Simulation summary

SrTiO3 [R3m, No. 160] by r²SCAN -> mean atomic volume 12.0 A^3/atom; vs observed: SrTiO3 (Pm-3m): volume 11.91 Å³/atom (diffraction)
BaTeO4 [I4_1/a, No. 88] by GGA-PBEsol -> mean atomic volume 16.6 A^3/atom; vs observed: BaTeO4 (P21/c): volume 16.71 Å³/atom (295 K, diffraction)
chalcopyrite CuGaTe2 [I-42d] by MACE-MPA-0 (machine-learned potential) -> mean atomic volume 28.3 A^3/atom
Bi2Sb2S3TeSe2 [Pm, No. 6] by rev-vdW-DF2 -> mean atomic volume 27.5 A^3/atom
MgV2O6 [C2/m, No. 12] by GGA-PBEsol -> mean atomic volume 13.2 A^3/atom; vs observed: volume 11.28 Å³/atom (diffraction)
SnHfGeSiO8 [Pm] by GGA-PBEsol -> mean atomic volume 10.4 A^3/atom
SnSi5C6 [Cm, No. 8] by GGA-PBEsol -> mean atomic volume 11.2 A^3/atom
Al3Ga5Te2Se2S4 [P1, No. 1] by SevenNet-l3i5 (machine-learned potential) -> mean atomic volume 27.1 A^3/atom
GaF3 [Pm-3m, No. 221] by DFT-LDA -> mean atomic volume 13.1 A^3/atom; vs observed: GaF3 (R-3c): volume 11.77 Å³/atom (293 K, diffraction)
AuAg9InBi [Amm2, No. 38] by GGA-PBEsol -> mean atomic volume 18.0 A^3/atom
In3PAs2 [P3m1, No. 156] by GGA-PBE -> mean atomic volume 28.4 A^3/atom
Mg3CuAg4 [C222, No. 21] by PET-OMAD-S (machine-learned potential) -> mean atomic volume 16.6 A^3/atom
TaNbV2P4 [Cm] by GGA-PBEsol -> mean atomic volume 14.3 A^3/atom
CuPt-ordered InP0.5As0.5 [R3m, No. 160] by GGA-PBEsol -> mean atomic volume 26.8 A^3/atom
V2NbWO8 [Imm2, No. 44] by GGA-PBEsol -> mean atomic volume 10.6 A^3/atom
B5N2P3 [Imm2, No. 44] by PET-OMat-S+D3(BJ) (machine-learned potential) -> mean atomic volume 9.0 A^3/atom
ordered CdSe0.5Te0.5 [R3m, No. 160] by bond-order (force field) -> mean atomic volume 30.7 A^3/atom
SrSnS3 [Pnma, No. 62] by GGA-PBEsol -> mean atomic volume 22.1 A^3/atom
B33 HfNi [Cmcm, No. 63] by GGA-PBEsol -> mean atomic volume 15.6 A^3/atom
ordered Si0.5Ge0.25Sn0.25 [P3m1, No. 156] by SevenNet-l3i5 (machine-learned potential) -> mean atomic volume 25.0 A^3/atom
SbAsTa2O8 [P1, No. 1] by GGA-PBEsol -> mean atomic volume 13.0 A^3/atom
VW3 [Cmmm, No. 65] by PET-MAD-S 1.6 (machine-learned potential) -> mean atomic volume 15.4 A^3/atom
NbPSe [Immm, No. 71] by PET-OMat-S (machine-learned potential) -> mean atomic volume 17.7 A^3/atom; vs observed: volume 17.15 Å³/atom (diffraction)
ordered In0.5Ga0.5N [I-42d, No. 122] by PET-OMAD-S (machine-learned potential) -> mean atomic volume 13.3 A^3/atom